Computed values

Crystal  Space group  Case  experimental value  Functional  Remark  Result
Ce2CoAgIn  Pmc21  +1% biaxial strain in the (100) plane  -  GGA-PBE  -  average DOS within approximately ±0.2 eV of the Fermi level 1.879 states/eV per atom; largest on-site spin moment 0.168 μB; E_strain 0.979 meV per atom; average in-plane stress (tensile positive) 0.778 GPa
ordered EuS0.5Te0.5  P4/mmm  -  -  GGA-PBEsol  -  E_form -1.86 eV atom⁻¹
ordered W0.5Mo0.5Te2  Pmma  +1% uniaxial strain along [001]  -  LDA  -  calculated direct band gap 0.835 eV
O6RuSnSr2  I4/m  +1.6% biaxial strain in the (001) plane  -  r²SCAN  -  magnetization M 0.20 μB/atom
CuKS4Y2  Cmcm  +0.5% biaxial strain in the (001) plane  -  GGA-PBE  -  calculated direct band gap 1.112 eV
AsCd2F  R3m  at 2 GPa  -  GGA-PBEsol  doubtful  average DOS within approximately ±0.2 eV of the Fermi level 0.039 states/eV per atom
MoS8V2W  P-6m2  +1.5% biaxial strain in the (0001) plane  -  LDA  doubtful  E_strain 6.628 meV per atom; average in-plane stress (tensile positive) 4.142 GPa
O2PbZn  Pmma  -  -  rVV10  -  mean atomic volume 18.3 Å³ per atom
Ba2O6SnTi  Fm-3m  -  -  GGA-PBE  -  mean atomic volume 13.7 Å³ per atom
Bi2Sb2Se3Te3  Cm  -  -  PET-OMat-S+D3(BJ) (machine-learned potential)  -  K0 32 GPa
ZrTi3NbN5  I4mm  -  -  RPBE  doubtful: it includes the strain energy of another functional's geometry  E_form -1.58 eV atom⁻¹
B3In2N4P  Imm2  -  -  GGA-PBE  -  ρ 5.450 g/cm^3; mean nearest-neighbour distance 1.853 angstrom; lattice parameter a 3.022 angstrom; b lattice parameter 3.028 angstrom; lattice constant c 23.24 angstrom; average nearest-neighbor distance at the 4-coordinate In site 2.127 angstrom
KO3Pd2  R-3m  -0.5% biaxial strain in the (0001) plane  unstrained KO3Pd2 (R-3m): a = 6.073, c = 18.777 Å (293 K, diffraction)  GGA-PBE  -  lattice parameter a 6.198 angstrom; lattice constant c 18.62 angstrom; ρ 4.825 g/cm^3; mean nearest-neighbour distance 2.161 angstrom; shortest K–X distance (X in the first shell) 2.693 angstrom; maximum distance from K to its first-shell neighbors 2.809 angstrom
ordered CdS0.5Se0.5  -  2D sheet, on the lattice of Sn2SSe  -  WC  -  valence band maximum below the vacuum level 5.40 eV
MoTaW2  P2/m  -  -  AM05  -  calculated bandgap 0.00 eV
ordered Si0.5Ge0.5  R-3m  -  -  GGA-PBE  -  Hill shear modulus 54.98 GPa; Young's modulus (Voigt–Reuss–Hill average) 132.3 GPa; elastic constant C11 154.7 GPa; elastic constant C12 38.47 GPa; elastic constant C13 29.63 GPa
TiVO3  R-3  +2% biaxial strain in the (11-20) plane  -  GGA-PBE  -  calculated direct band gap 0.459 eV
CoNiO12V4  C2  -  -  r²SCAN  -  magnetization M 0.06 μB/atom
Ge3Si7  R3m  +1.5% biaxial strain in the (0001) plane  -  PET-OMat-S (machine-learned potential)  -  mean atomic volume 21.8 Å³ per atom
Fe4LaSi2  Pnnm  -  -  GGA-PBE  -  lattice parameter a 6.717 angstrom; b lattice parameter 15.54 angstrom; lattice constant c 4.048 angstrom
WO3  Pm-3m  +1.6% biaxial strain in the (110) plane  -  LDA  doubtful  mean nearest-neighbour distance 1.892 angstrom; shortest W–X distance (X in the first shell) 1.885 angstrom; maximum distance from W to its first-shell neighbors 1.912 angstrom
CoF2  P42/mnm  -  a = 4.7, c = 3.19 Å (rutile), density = 4.46 g/cm³ (298 K)  GGA-PBEsol  -  lattice parameter a 4.639 angstrom; lattice constant c 3.156 angstrom; ρ 4.740 g/cm^3; mean nearest-neighbour distance 1.986 angstrom
Co3MnNi  R3m  at 4 GPa  -  r²SCAN  -  average DOS within approximately ±0.2 eV of the Fermi level 0.920 states/eV per atom; spin polarisation in the vicinity of the Fermi level -45.39 %; largest on-site spin moment 2.656 μB
Co5NiPd  Cm  +2% biaxial strain in the (001) plane, other dimensions held  -  GGA-PBE  -  mean nearest-neighbour distance 2.489 angstrom; shortest Pd–X distance (X in the first shell) 2.593 angstrom; maximum distance from Pd to its first-shell neighbors 2.648 angstrom
MoN2Zr  P-3m1  -2% uniaxial strain along [1-100]  -  GGA-PBE  -  average strain perpendicular to the loading direction 0.478 %
A-type O3Sc2  -  -  O3Sc2 (cubic, Ia-3): formation enthalpy = -1909 kJ/mol  MACE-MPA-0+D3(BJ) (machine-learned potential)  -  E_form -3.68 eV atom⁻¹
GaIn2N3  P3m1  -  -  GGA-PBE  doubtful  Hill shear modulus 58.38 GPa; Young's modulus (Voigt–Reuss–Hill average) 152.6 GPa; elastic constant C11 219.4 GPa; elastic constant C12 91.18 GPa; elastic constant C13 73.85 GPa; elastic constant C33 270.2 GPa
C2SiTa  R3m  -  -  r²SCAN  -  average DOS within approximately ±0.2 eV of the Fermi level 0.366 states/eV per atom; average electron speed at the Fermi level 3.752 10⁵ m/s
ordered Sc0.5Ga0.5N  P4/mmm  -  -  GGA-PBE  -  lattice parameter a 3.116 angstrom; lattice constant c 4.444 angstrom; ρ 5.493 g/cm^3; mean nearest-neighbour distance 2.203 angstrom; shortest Sc–X distance (X in the first shell) 2.203 angstrom; maximum distance from Sc to its first-shell neighbors 2.222 angstrom
BaCl2  Pnma  -1.5% biaxial strain in the (100) plane  BaCl2 (Pnma): a = 7.878, b = 4.736, c = 9.436 Å (polycrystal, 295 K, X-ray diffraction, on the paper's own axes); unstrained BaCl2 (Pnma): density = 3.9 g/cm³ (given as relative density)  GGA-PBEsol  -  lattice parameter a 7.878 angstrom; b lattice parameter 4.605 angstrom; lattice constant c 9.191 angstrom; ρ 4.148 g/cm^3; mean nearest-neighbour distance 3.051 angstrom; shortest Cl–X distance (X in the first shell) 2.993 angstrom
MgO3Sn2  P3m1  -  -  GGA-PBE  -  E_form -1.42 eV atom⁻¹
AsVZn  C2  -  -  LDA (VWN)  -  average DOS within approximately ±0.2 eV of the Fermi level 0.805 states/eV per atom